First-principles data

CaInSn<sub>4</sub> (space group No. 12) by HSE06 -> mean atomic volume 28.0 Å3/atom
SrO (strontia) (space group No. 216), constrained to the BaO lattice by WC -> theoretical smallest valence-to-conduction band gap at the same k-point 2.602 eV [experiment: unstrained SrO (phase not stated): smallest direct gap = 5.79 eV (2 K, at X)]
Na<sub>2</sub>LaBiTeS<sub>3</sub> (space group No. 6), +1% uniaxial strain parallel to [001] by evGW@r2SCAN -> theoretical bandgap energy 3.12 eV
Ca<sub>3</sub>Mg<sub>2</sub>Cu<sub>2</sub>As<sub>4</sub> (space group No. 164) by PBEsol -> lowest optical-branch frequency at the BZ center (negative for an imaginary mode) 64.99 cm-1
ordered Sn<sub>0.5</sub>Si<sub>0.5</sub>O<sub>2</sub> (space group No. 65), -4.5% equibiaxial strain in (001) by r2SCAN -> mean atomic volume 9.3 Å3/atom
Mg<sub>2</sub>YIn<sub>5</sub>O<sub>2</sub> (space group No. 139) by PBEsol -> theoretical bandgap energy 0.00 eV
TaTiW (space group No. 74) by HSE06 -> theoretical bandgap energy 0.00 eV
Sn<sub>2</sub>TaSb<sub>3</sub>O<sub>12</sub> (space group No. 1) by PBEsol -> m<sub>e</sub>* 0.49 m_e
Ir<sub>6</sub>Zn<sub>3</sub>ZrAl<sub>2</sub> (space group No. 71) by r2SCAN+SOC -> N(E) within ~0.4 eV of E<sub>F</sub> 0.233 states/eV per atom
Hf<sub>2</sub>SnPtSe<sub>8</sub> (space group No. 10), +2.4% uniaxial strain parallel to [100] by SCAN+rVV10 -> N(E) within ~0.4 eV of E<sub>F</sub> 0.213 states/eV per atom
AgHS (space group No. 39) by HSE06+D3(BJ) (remark: doubtful: it relaxed to a cell whose proportions differ from the given one's by over 8%; without LO-TO splitting) -> ω<sub>max</sub>(Γ) 2511 cm-1
CaYZn (space group No. 107) by PBEsol (remark: without LO-TO splitting) -> ω<sub>max</sub>(Γ) 166 cm-1
BaCa (space group P-3m1) by r2SCAN-L -> mean atomic volume 51.7 Å3/atom
ZrRuRhGa (space group F-43m), +3.38% shear strain between [110] and [001] by HSE06 -> N(E) within ~0.2 eV of E<sub>F</sub> 0.038 states/eV per atom, energy relative to the unstrained structure 6.315 meV per atom, shear stress component 3.909 GPa
chalcopyrite zinc silicon nitride, +3% equibiaxial strain in (110) by PET-MAD-S 1.6 (machine-learned potential) (remark: without LO-TO splitting) -> ω<sub>max</sub>(Γ) 842 cm-1
WNb2C2Si (space group P63/mmc) by HSE06 -> theoretical bandgap energy 0.00 eV
CsRbLi2Zn2O4 (space group C222) by PBEsol (remark: doubtful) -> directional harmonic mean hole mass ⟨1/m<sub>h</sub>*⟩⁻¹ 2.171 m_e
HfPt (space group No. 129) by HSE06 -> mean atomic volume 19.0 Å3/atom [experiment: HfPt (Pm-3m): volume = 16.85 Å³/atom (diffraction)]
Rb<sub>3</sub>TeH (space group No. 221) by PBEsol -> VRH shear modulus G 10.89 GPa, VRH Young's modulus 26.21 GPa, C<sub>11</sub> 32.92 GPa, C<sub>12</sub> 5.62 GPa, C<sub>44</sub> 9.36 GPa
TiCo<sub>2</sub>Ga (space group No. 225), +4.5% equibiaxial strain in (001) by SevenNet-l3i5 (machine-learned potential) -> mean atomic volume 12.7 Å3/atom [experiment: unstrained TiCo2Ga (Fm-3m): volume = 12.50 Å³/atom (diffraction)]
Cd<sub>5</sub>HgS<sub>6</sub> (space group No. 157) by PBEsol (remark: doubtful) -> κ<sub>L</sub> (⊥ c, 300 K) 3.780 W m⁻¹ K⁻¹, average lattice thermal conductivity of the isotopically pure crystal at 300 K 4.049 W m⁻¹ K⁻¹
RuNi<sub>2</sub>Ag (space group No. 166), constrained to the CoNi<sub>2</sub>Ag lattice by r2SCAN -> lowest optical-branch frequency at the BZ center (negative for an imaginary mode) 71.79 cm-1
SiTe (silicon monotelluride) (space group No. 216) by r2SCAN+rVV10 -> theoretical bandgap energy 0.00 eV [experiment: SiTe (amorphous): optical gap = 1.24 eV (mobility edge to mobility edge transition, pump-probe reflectivity)]
LiCdTeI (space group No. 160) by PET-OMat-S+D3(BJ) (machine-learned potential) -> mean atomic volume 33.3 Å3/atom